We ran r2SCAN on CuAuSb₄ [P2₁/c] and found that its Cu 3d partial density of states at the Fermi level per eV per Cu atom is 0.16, its Au 5d partial density of states at the Fermi level per eV per Au atom is 0.11, its Sb 5s partial density of states at the Fermi level per eV per Sb atom is 0.055 and its Sb 5p partial density of states at the Fermi level per eV per Sb atom is 0.42.
When K2Hg3V2O8(OH)2 [C2/m] is calculated with r2SCAN, the mean atomic volume is 15 Å^3/atom.
We ran r2SCAN on TlBSe₃ [Cc] and found that its single-crystal elastic constant C11 is 33.9 GPa, its single-crystal elastic constant C12 is 17.2 GPa, its single-crystal elastic constant C13 is 14.7 GPa, its single-crystal elastic constant C22 is 28.4 GPa, its single-crystal elastic constant C23 is 5.5 GPa and its single-crystal elastic constant C33 is 74.9 GPa.
When Sr₄BiSbBr₂ [P2/m] is calculated with r²SCAN+rVV10, the energy above the convex hull is 59 meV/atom, the atomization energy per atom is 3.65 eV per atom, the density ρ is 4.78 g/cm^3 and the formation enthalpy with spin-orbit coupling is -1.638 eV per atom.
When Fe3Pt3Cu2 [Immm] is calculated with r2SCAN, the plasma frequency ω_p is 5.30 eV, the rms Fermi velocity ⟨v_F²⟩^(1/2) is 5.80 ×10⁵ m/s, the product of resistivity and mean free path is 11.7 ×10⁻¹⁶ Ω m², the smallest principal plasma frequency is 4.88 eV, the maximum Drude plasma frequency is 5.75 eV and the ρ × λ (best axis) is 9.96 ×10⁻¹⁶ Ω m².
When EuCuSb [P6₃/mmc] is calculated with r2SCAN, the Eu-site μ_spin magnitude (incl. SOC) is 6.83 μB and the spin contribution to the total magnetic moment with SOC is 6.99 μB per formula unit.
When the Mössbauer hyperfine parameters of 99Ru in Ru₄Al₁₃ [C2/m] is calculated with r2SCAN, the mean isomer shift δ with respect to metallic ruthenium is -0.28 mm/s.
We ran r2SCAN on Sc₂PtSn [P4/mmm] and found that its ΔH_f is -0.9 eV per atom.
We ran r2SCAN on Dy₃Cu₄Si₄ [Immm] and found that its single-crystal elastic constant C11 is 227 GPa, its single-crystal elastic constant C12 is 75.8 GPa, its single-crystal elastic constant C13 is 57.6 GPa, its single-crystal elastic constant C22 is 211 GPa, its single-crystal elastic constant C23 is 53.2 GPa and its single-crystal elastic constant C33 is 237 GPa.
Measurements on La2Mn2O3Se2 (I4/mmm) find a Néel temperature of 168.1 K (by neutron diffraction, on a powder). When La₂Mn₂O₃Se₂ [I4/mmm] is calculated with r2SCAN, the Néel point is 158 K, the magnetic transition temperature (MFA) is 518 K, the Curie–Weiss temperature is -892 K, the magnon bandwidth is 52 meV and the max. magnon speed is 15 km/s.
When Mg₂InN [R3̄m] is calculated with r2SCAN, the In 5s orbital occupancy per atom is 1.4, the occupied In 5s band centre relative to E_F is -4.95 eV, the In 5p orbital occupancy per atom is 2.3, the occupied In 5p band centre relative to E_F is -2.84 eV, the N 2p orbital occupancy per atom is 5.1 and the occupied N 2p band centre relative to E_F is -2.83 eV.
We ran r²SCAN+U on LiZnNiF₆ [P4₂nm] and found that its ⟨V_Bader⟩(Li) is 2.9 Å³, its ⟨V_Bader⟩(Zn) is 8.4 Å³, its ⟨V_Bader⟩(Ni) is 7.1 Å³ and its ⟨V_Bader⟩(F) is 12.6 Å³.
When Zr3Ru2Au [P4/mmm] is calculated with r2SCAN, the nearest-neighbour Zr–Ru distance is 2.82 Å and the nearest-neighbour Zr–Au distance is 2.98 Å.
When C₁₈H₁₇Cl₂NO₅ [P1] is calculated with r²SCAN+rVV10, the electron effective mass for density of states calculations is 4.3 m₀, the effective density of states at the conduction band edge at 300 K is 2.2e+20 cm^-3, the energy separation to the next conduction band is 1.78 eV, the effective mass (holes) is 2.0 m₀, the hole DOS effective mass is 2.8 m₀ and the hole effective density of states (Nv) at 300 K is 1.2e+20 cm^-3.
When Y₃Rh₉Si₂Sb₃ [P6̄2m] is calculated with r2SCAN, the ⟨V_Bader⟩(Y) is 13.9 Å³, the ⟨V_Bader⟩(Rh) is 18.6 Å³, the ⟨V_Bader⟩(Si) is 11.4 Å³ and the ⟨V_Bader⟩(Sb) is 18.9 Å³.
We ran r2SCAN on Y6Ni2Pt [Immm] and found that its 450 nm reflectance is 51 %, its 550 nm reflectance is 56 %, its 633 nm reflectance is 57 % and its 650 nm reflectance is 57 %.